Calculated properties

crystal & space group & system & theory & remark & calculated VBM–CBM gap [eV] & observed \\
\hline
AgLiCdO$_{2}$ & P3m1 & on the lattice of NaLiCdO2 & PBEsol & - & 0.00 & - \\
Sr3SSe2 & P-3m1 & - & GLLB-SC & - & 4.53 & - \\
Mg$_{4}$ZnCdAs$_{4}$ & Cm & - & PBEsol0 & - & 1.41 & - \\
K$_{2}$Li$_{2}$SeTe & P4mm & +2.4% uniaxial strain along [110] & r2SCAN+D3(BJ) & - & 3.09 & - \\
MgTl$_{2}$SiSe$_{4}$ & I$\bar{4}$2m & - & WC & - & 0.61 & - \\
Sr$_{2}$PtZn & R3m & - & HSEsol & - & 0.00 & - \\
In$_{2}$GaP$_{2}$Sb & Cm & - & r2SCAN & - & 0.29 & - \\
HfGeO$_{4}$ & I4$_{1}$/amd & - & HSE06 & - & 6.25 & - \\
AlB2N3 & Cmc21 & at 8 GPa & HSE06 & - & 5.74 & - \\
GaAl3P3Sb & Cm & at 2 GPa & LDA & - & 0.35 & - \\
CsSrH$_{2}$F & P4/mmm & on the lattice of CsCaH2F & DD-PBE0 & - & 4.82 & - \\
BaCd$_{5}$ & P6/mmm & on the lattice of BaAg5 & HSE06 & - & 0.00 & - \\
Mg$_{2}$AsI & R3m & - & HSE06 & - & 1.90 & - \\
WO3 & Im-3 & - & vdW-DF3-opt2 & - & 1.17 & WO3 (P21/c): band gap 2.8 eV (n-type) \\
Ta5TiCN5 & P3m1 & - & HSE06 & - & 0.00 & - \\
Cs2TeI3Cl3 & Fmm2 & - & HSE06@PBE & - & 2.28 & - \\
CaBiO$_{2}$Cl & P2$_{1}$/m & - & SOGGA11-X & - & 6.38 & - \\
Hg3Zn4S7 & I-4m2 & - & TASK & - & 1.81 & - \\
Pb$_{2}$MgSSe$_{2}$ & Imm2 & - & HISS & - & 1.15 & - \\
Pb$_{4}$SnSe$_{3}$Te$_{2}$ & R3m & - & DD-r2SCANH & doubtful: the cells may differ in a second way, such as a distortion that only some of them made, so their differences needn't come from the stated change & 0.79 & - \\
Cs2Rb2TeHI & Imm2 & - & DD-PBE0 & - & 3.83 & - \\
AuCuSb & F$\bar{4}$3m & - & HSE06 & - & 0.00 & - \\
Ga$_{2}$At$_{3}$ & I4$_{1}$/amd & +1.5% biaxial strain in the (110) plane & PBEsol+SOC & - & 0.00 & - \\
Na2YScSe3S & Pm & - & r2SCAN+D3(BJ) & - & 1.93 & - \\
N & P6$_{3}$/mmc & +4.5% uniaxial strain along [11-20], other dimensions held & HSE06+D3 & - & 9.28 & N2 (Pa-3): optical gap 8.5 eV (film, 6 K, VUV absorption) \\
ZnPdCuSn & I$\bar{4}$m2 & - & r2SCAN & - & 0.00 & - \\
InAl$_{4}$AsSb$_{4}$ & R3m & - & HSE03 & - & 0.39 & - \\
Be$_{2}$CdS$_{2}$Se & Cmc2$_{1}$ & - & B3PW91 & - & 3.95 & - \\
Zn5NiO6 & C2/m & - & HSE06 & - & 2.69 & - \\
Ag$_{4}$Li$_{2}$InGa & Cmmm & on the lattice of Ag4Zn2InGa & PBEsol & - & 0.00 & - \\
Ti$_{4}$CoCu$_{3}$ & P4mm & - & LAK & - & 0.00 & - \\
LaTaO$_{4}$ & C2/c & - & DD-RSH-CAM & - & 7.01 & - \\